DFT results

TaMo₂ReS₈ (space group Pmm2); r2SCAN+D3(BJ); lattice constant a 3.182 Å; unit-cell edge length b 12.36 Å; unit cell dimension c 5.512 Å
CdI2-type SnSe₂; PBE+D3(BJ); lattice constant a 3.846 Å; unit cell dimension c 5.977 Å [expt.: a = 3.811 Å (CdI2 type (C6))]
MgS (space group P6₃mc); DFT (PBEsol); lattice constant a 4.008 Å; unit cell dimension c 12.96 Å
Co (space group Fm3̄m), substitutional Sn, 1 out of 27; DFT (r2SCAN); lattice constant a 3.551 Å; avg. dopant–NN distance (12 neighbors) 2.592 Å; ΔV_atom/V_atom 3.485 %
BaHfAl₄ (space group R3m), biaxially strained by +1% in the (111) plane; DFT (PBE); lattice constant a 5.703 Å; unit cell dimension c 13.66 Å
Zr3VN4 (space group P4/mmm); DFT (PBE); lattice constant a 4.523 Å; unit cell dimension c 4.526 Å
ScTaC2 (space group R-3m); DFT (PBEsol); lattice constant a 3.173 Å; unit cell dimension c 15.77 Å
Al₂GeSiO₇ (space group Cm); DFT (r2SCAN); lattice constant a 6.348 Å; unit-cell edge length b 7.811 Å; unit cell dimension c 4.915 Å; lattice parameter β (conventional cell) 109.8 degrees
CdZn₃S₃Se (space group Cm), +1.6% biaxial strain in the (001) plane, indexed on the ordered cell; DFT (PBE); lattice constant a 14.69 Å; unit-cell edge length b 4.034 Å; unit cell dimension c 6.856 Å
In4AlGaP4As2 (space group P2); DFT (PBEsol); lattice constant a 5.794 Å; unit-cell edge length b 5.794 Å; unit cell dimension c 9.197 Å
Cd₄Zn₂S₃Se₃ (space group P3m1), S-site I (site 2 of 3), 1 out of 9; DFT (r2SCAN); lattice constant a 4.168 Å; unit cell dimension c 20.70 Å; avg. dopant–NN distance (4 neighbors) 3.016 Å; ΔV_atom/V_atom 3.430 %
GaS (space group R3̄m), Ga-site C, dopant: C, 25%; r2SCAN+D3(BJ); lattice constant a 3.574 Å; unit cell dimension c 21.87 Å; avg. dopant–NN distance (4 neighbors) 2.195 Å; ΔV_atom/V_atom -6.219 %
SnGeO4 (space group I-4m2); DFT (r2SCAN); lattice constant a 3.863 Å; unit cell dimension c 9.686 Å; ρ_calc 5.866 g/cm^3; average nearest-neighbor distance ⟨d_NN⟩ 1.920 Å; minimum interatomic distance 1.864 Å
BaGaGeH (space group Cm), Ba-site La, biaxial ε_∥ = +4.5% on (112̄0), 16.7% La; DFT (PBE); lattice constant a 7.917 Å; unit-cell edge length b 4.274 Å; unit cell dimension c 5.465 Å; avg. dopant–NN distance (3 neighbors) 2.408 Å; ΔV_atom/V_atom -0.893 %
Sc₂GaAlO₆ (space group R3), Sc-site Hf (site 1 of 2), 1 out of 8; DFT (PBEsol); lattice constant a 5.134 Å; unit cell dimension c 13.73 Å; avg. dopant–NN distance (6 neighbors) 2.086 Å; ΔV_atom/V_atom 0.820 %
Hf₃Zr₂C₂N₃ (space group R3m); DFT (PBE); lattice constant a 3.260 Å; unit cell dimension c 39.89 Å
Pt₂SSe₂Te, Pt-site In (next to 3 Se and 3 Te) in a sheet, 1 out of 8; PBE+D3(BJ); lattice constant a 3.778 Å; height difference Δz between the highest and lowest atoms 7.838 Å; avg. dopant–NN distance (6 neighbors) 2.808 Å; areal strain based on area per atom 0.386 %
BaSn₃ (space group P6₃/mmc); DFT (PBEsol); lattice constant a 7.217 Å; unit cell dimension c 5.388 Å [expt.: a = 7.242, c = 5.487 Å (hexagonal, single crystal, 300 K, single-crystal X-ray diffraction)]
GaAlN₂ (space group P3m1), N-site O (next to 1 Al and 3 Ga), 1 out of 18; DFT (PBEsol); lattice constant a 3.156 Å; unit cell dimension c 5.120 Å; avg. dopant–NN distance (4 neighbors) 1.987 Å; ΔV_atom/V_atom 1.095 %
TiTaSi₄ (space group F222); DFT (r2SCAN); lattice constant a 4.787 Å; unit-cell edge length b 8.299 Å; unit cell dimension c 8.588 Å
Co₄GeSi₃ (space group R3), Ge-site In, 1 out of 4; DFT (PBE); lattice constant a 6.347 Å; unit cell dimension c 7.908 Å; avg. dopant–NN distance (13 neighbors) 2.665 Å; ΔV_atom/V_atom 2.115 %
Cd₃SeS₂ (space group Imm2), S-site Te, 1 out of 10; DFT (r2SCAN); lattice constant a 4.247 Å; unit-cell edge length b 12.75 Å; unit cell dimension c 6.000 Å; avg. dopant–NN distance (4 neighbors) 2.790 Å; ΔV_atom/V_atom 2.220 %
Ga₃AsSb₂ (space group I4̄m2); DFT (PBEsol); lattice constant a 4.225 Å; unit cell dimension c 17.83 Å
Ge₅Si₉ (space group R3m), Ge-site As (site 1 of 5), 1 out of 15; DFT (PBEsol); lattice constant a 3.909 Å; unit cell dimension c 66.71 Å; avg. dopant–NN distance (4 neighbors) 2.430 Å; ΔV_atom/V_atom -0.106 %